DFT results

Crystal & Space group & System & Method & Result & measured \\
\hline
GeTiO3 & No. 38 & - & PBE & lattice constant a 3.775 Å; lattice constant b 5.590 Å; lattice constant c 5.994 Å; density 4.424 g/cm³; mean distance to the nearest neighbour 1.860 Å & - \\
ZnCu2 & No. 139 & +2% equibiaxial strain in (001) & PBE & lattice constant a 2.997 Å; lattice constant c 8.504 Å; density 8.370 g/cm³; mean distance to the nearest neighbour 2.542 Å; shortest distance from Zn to its first shell of neighbours 2.557 Å; longest distance from Zn to its first shell of neighbours 2.557 Å & - \\
InGa3N4 & No. 156 & +1% equibiaxial strain in (0001) & PBE & lattice constant a 3.338 Å; lattice constant c 10.78 Å; density 6.066 g/cm³; mean distance to the nearest neighbour 1.990 Å; shortest distance from N to its first shell of neighbours 1.949 Å; longest distance from N to its first shell of neighbours 2.202 Å & - \\
matlockite-type SrFCl & No. 129 & - & r2SCAN & lattice constant a 4.128 Å; lattice constant c 6.981 Å; density 3.967 g/cm³; mean distance to the nearest neighbour 2.697 Å & a = 4.129 Å (PbFCl type) \\
YSc3Al2N6 & No. 5 & +1% equibiaxial strain in (001) & PBE & lattice constant a 5.589 Å; lattice constant b 9.478 Å; lattice constant c 5.515 Å; density 4.414 g/cm³; mean distance to the nearest neighbour 2.146 Å; shortest distance from N to its first shell of neighbours 2.053 Å & - \\
NbSn2 & No. 70 & +2.4% uniaxial deformation along [001] & PBEsol & lattice constant a 5.594 Å; lattice constant b 9.759 Å; lattice constant c 19.52 Å; density 8.239 g/cm³; mean distance to the nearest neighbour 2.875 Å; shortest distance from Nb to its first shell of neighbours 2.813 Å & NbSn2 (Fddd): a = 5.648, b = 9.86, c = 19.127 Å (diffraction, on the paper's own axes); unstrained NbSn2 (Fddd): density = 8.08 g/cm³ \\
Pb2In & No. 139 & - & PBEsol & lattice constant a 4.015 Å; lattice constant c 10.66 Å; density 10.23 g/cm³; mean distance to the nearest neighbour 3.322 Å & - \\
AgNbS3 & No. 161 & +2.4% uniaxial deformation along [1-100] & PBEsol & lattice constant a 6.435 Å; lattice constant c 16.79 Å; density 5.008 g/cm³; mean distance to the nearest neighbour 2.360 Å; shortest distance from Nb to its first shell of neighbours 2.321 Å; longest distance from Nb to its first shell of neighbours 2.631 Å & - \\
scandium tantalate & No. 115 & P = 6 GPa & PBEsol & lattice constant a 3.457 Å; lattice constant c 5.063 Å; density 7.956 g/cm³; mean distance to the nearest neighbour 2.007 Å; shortest distance from O to its first shell of neighbours 1.975 Å; longest distance from O to its first shell of neighbours 2.040 Å & - \\
CrFeNi2P2 & No. 189 & -3% equibiaxial strain in (0001) & PBE & lattice constant a 5.642 Å; lattice constant c 7.127 Å; density 7.280 g/cm³; mean distance to the nearest neighbour 2.215 Å; shortest distance from Cr to its first shell of neighbours 2.337 Å; longest distance from Cr to its first shell of neighbours 2.726 Å & - \\
HfPtSe4 & No. 10 & - & PBE+D3(BJ) & lattice constant a 5.894 Å; lattice constant b 3.741 Å; lattice constant c 6.101 Å; density 8.518 g/cm³; mean distance to the nearest neighbour 2.574 Å; β of the conventional cell 92.27 ° & - \\
ZnSnO2 & Pm & at 8 GPa & r2SCAN & lattice constant a 4.617 Å; lattice constant b 3.209 Å; lattice constant c 10.82 Å; density 6.732 g/cm³; mean distance to the nearest neighbour 2.041 Å; shortest distance from Sn to its first shell of neighbours 2.062 Å & - \\
Nb2W2S5TeSe2 & No. 6 & - & r2SCAN+D3(BJ) & lattice constant a 5.730 Å; lattice constant b 3.257 Å; lattice constant c 13.12 Å; density 6.779 g/cm³; mean distance to the nearest neighbour 2.477 Å; β of the conventional cell 90.55 ° & - \\
WVO4 & No. 10 & +1.5% uniaxial deformation along [001] & PBE & lattice constant a 4.718 Å; lattice constant b 2.849 Å; lattice constant c 4.841 Å; density 7.629 g/cm³; mean distance to the nearest neighbour 1.972 Å; shortest distance from V to its first shell of neighbours 1.983 Å & - \\
tetragonal lead titanate & No. 99 & - & PBE & lattice constant a 3.842 Å; lattice constant c 4.760 Å; density 7.163 g/cm³; mean distance to the nearest neighbour 1.993 Å; shortest distance from Ti to its first shell of neighbours 1.747 Å; longest distance from Ti to its first shell of neighbours 1.747 Å & a = 3.889 Å (macedonite, tetragonal), density = 7.94 g/cm³ (tetragonal, calculated from crystal structure) \\
YLuSi2O7 & C2 & - & r2SCAN & lattice constant a 6.829 Å; lattice constant b 8.915 Å; lattice constant c 4.733 Å; density 5.088 g/cm³; mean distance to the nearest neighbour 1.737 Å & - \\
TiNbO4 & I-4m2 & +1.5% uniaxial strain along [001] & PBEsol & lattice constant a 3.886 Å; lattice constant c 9.716 Å; density 4.636 g/cm³; mean distance to the nearest neighbour 1.985 Å; shortest distance from Nb to its first shell of neighbours 1.985 Å; longest distance from Nb to its first shell of neighbours 2.018 Å & - \\
LiNbO3-type zinc metagermanate & - & - & PBE & lattice constant a 5.092 Å; lattice constant c 13.28 Å; density 6.217 g/cm³; mean distance to the nearest neighbour 1.923 Å; shortest distance from O to its first shell of neighbours 1.903 Å; longest distance from O to its first shell of neighbours 2.005 Å & - \\
Cu3Sn & Pmmn & +0.8% biaxial strain in the (001) plane & PBE & lattice constant a 4.381 Å; lattice constant b 5.542 Å; lattice constant c 4.844 Å; density 8.737 g/cm³; mean distance to the nearest neighbour 2.652 Å; shortest distance from Cu to its first shell of neighbours 2.619 Å & Cu3Sn (Pmmn): a = 4.32, b = 5.49, c = 4.74 Å (diffraction, on the paper's own axes); unstrained Cu3Sn (orthorhombic Cu3Ti type, Pmmn): density = 8.9 g/cm³ \\
TaNiAl2 & No. 139 & P = 1.5 GPa & PBEsol & lattice constant a 3.840 Å; lattice constant c 7.775 Å; density 8.505 g/cm³; mean distance to the nearest neighbour 2.715 Å; shortest distance from Ni to its first shell of neighbours 2.715 Å; longest distance from Ni to its first shell of neighbours 2.732 Å & - \\
RuNi2Si6 & No. 164 & - & PBE & lattice constant a 3.883 Å; lattice constant c 9.637 Å; density 5.106 g/cm³; mean distance to the nearest neighbour 2.370 Å; shortest distance from Si to its first shell of neighbours 2.339 Å; longest distance from Si to its first shell of neighbours 2.886 Å & - \\
OsSbSe & No. 14 & +0.8% equibiaxial strain in (001) & PBEsol & lattice constant a 6.420 Å; lattice constant b 6.345 Å; lattice constant c 6.397 Å; density 10.85 g/cm³; mean distance to the nearest neighbour 2.514 Å; shortest distance from Se to its first shell of neighbours 2.451 Å & unstrained OsSbSe (arsenopyrite type, P21/c): density = 10.89 g/cm³ (298 K, X-ray density) \\
CsRbGe2Cl6 & No. 6 & -1.6% uniaxial deformation along [100] & PBEsol & lattice constant a 5.734 Å; lattice constant b 7.066 Å; lattice constant c 7.978 Å; density 3.082 g/cm³; mean distance to the nearest neighbour 2.540 Å; shortest distance from Ge to its first shell of neighbours 2.328 Å & - \\
Co8Si3Ge & No. 6 & magnetic ordering: ferromagnetic & PBE & lattice constant a 4.929 Å; lattice constant b 3.737 Å; lattice constant c 7.085 Å; density 7.996 g/cm³; mean distance to the nearest neighbour 2.318 Å; β of the conventional cell 90.17 ° & - \\